Calculated properties

We ran r²SCAN+rVV10 on tetragonal Tl2ScInSe4 in I-42m, #121 and found that its volume is 27.7 Å³ per atom.
We ran DFT-PBE on monoclinic La2CoCrO6 in P2_1/c, #14 and found that its volume is 11.6 Å³ per atom.
We ran DFT-PBE on monoclinic NaSbS2 (sodium antimony disulfide) in P2_1/c, #14 and found that its volume is 25.9 Å³ per atom. When NaSbS2 (P-1) is measured, the volume is 23.95 Å³/atom (diffraction).
When hexagonal Hf2Fe3Co3Si4 in P6/mmm, #191 is calculated with DFT-r2SCAN, the volume is 12.8 Å³ per atom.
We ran r²SCAN+U on orthorhombic RbMn2F6 in Imma, #74 and found that its volume is 16.2 Å³ per atom.
When hexagonal Na2MgSn in P6_3/mmc, #194 is calculated with r²SCAN+rVV10, the volume is 27.2 Å³ per atom. Experimentally, Na2MgSn (P63/mmc) has a volume of 27.85 Å³/atom (293 K, diffraction).
When rhombohedral Ba3Lu4O9 in R32, #155 is calculated with DFT-HSE06, the volume is 16.2 Å³ per atom. Experimentally, Ba3Lu4O9 (R3) has a volume of 16.24 Å³/atom (diffraction).
When rhombohedral KLaS2 (potassium lanthanum sulfide) in R-3m, #166 is calculated with DFT-r2SCAN, the volume is 29.2 Å³ per atom. In the lab, it shows a volume of 28.79 Å³/atom (300 K, diffraction).
When defect chalcopyrite zinc gallium selenide is calculated with DFT-PBE, the volume is 25.0 Å³ per atom.
When tetragonal BaTaIr5B2 in I4/mmm, #139 is calculated with DFT-PBE, the volume is 16.7 Å³ per atom.
When cubic Fe2CoOs in Fm-3m, #225 is calculated with r²SCAN+rVV10, the volume is 12.4 Å³ per atom.
We ran DFT-r2SCAN on orthorhombic LaReO2N in Pnma, #62 and found that its volume is 12.6 Å³ per atom.
We ran r²SCAN+rVV10 on tetragonal Ag2PdF4 in P4/mmm, #123 and found that its volume is 14.7 Å³ per atom.
We ran r²SCAN+rVV10 on tetragonal La2PbSb4 in P-4m2, #115 and found that its volume is 32.4 Å³ per atom.
We ran DFT-r2SCAN on orthorhombic MnCl3 (manganese(III) chloride) in Fddd, #70 and found that its volume is 24.2 Å³ per atom.
When monoclinic BaSrBeP2 in C2/m, #12 is calculated with DFT-r2SCAN, the volume is 25.1 Å³ per atom.
When trigonal La7B2N9 in P3, #143 is calculated with r²SCANh, the volume is 16.1 Å³ per atom.
When Cs3Y2Br9 in P-3m1 is calculated with r²SCAN+rVV10, the volume is 36.3 Å³ per atom. When Cs3Y2Br9 (R-3c) is measured, the volume is 37.16 Å³/atom (diffraction).
We ran DFT-PBE on ZrB in R-3m and found that its volume is 13.9 Å³ per atom.
We ran DFT-PBE on monoclinic LaCuTeSe in P2_1/c, #14 and found that its volume is 25.3 Å³ per atom.
When rhombohedral CsAu3S2 in R-3m, #166 is calculated with DFT-r2SCAN, the volume is 36.6 Å³ per atom. When CsAu3S2 (P-3m1) is measured, the volume is 28.11 Å³/atom (diffraction).
When monoclinic Na2OsTaO6 in P2_1/c, #14 is calculated with DFT-r2SCAN, the volume is 11.3 Å³ per atom.
We ran DFT-r2SCAN on rhombohedral AcOF (actinium oxyfluoride) in R-3m, #166 and found that its volume is 17.8 Å³ per atom.
We ran DFT-r2SCAN on trigonal TiO2 (titanium dioxide) in P-3m1, #164 and found that its volume is 12.2 Å³ per atom. Measurements on TiO2 (P42/mnm) find a volume of 10.39 Å³/atom (300 K, diffraction).
We ran r²SCAN+U+rVV10 on triclinic Na3Mn2AuO6 in P-1, #2 and found that its volume is 11.4 Å³ per atom.
When BaTiSe2S in Cmc21 is calculated with r²SCAN+rVV10, the volume is 24.9 Å³ per atom.
When monoclinic Cu2Te (copper(I) telluride) in P2_1/c, #14 is calculated with DFT-r2SCAN, the volume is 19.8 Å³ per atom.
We ran r²SCANh on RbNaHfO3 in Cmcm and found that its volume is 17.4 Å³ per atom.
We ran DFT-r2SCAN on hexagonal Lu3Ni2AgAl3 in P-62m, #189 (without spin polarization) and found that its volume is 18.1 Å³ per atom.
We ran DFT-PBE on tetragonal Cs2KTaS4 in I-42m, #121 and found that its volume is 36.1 Å³ per atom.
We ran DFT-PBE on orthorhombic Ca6AgAl in Pmn2_1, #31 and found that its volume is 34.7 Å³ per atom.
When monoclinic NaFe3O5 in Cc, #9 is calculated with DFT-PBE, the volume is 14.2 Å³ per atom.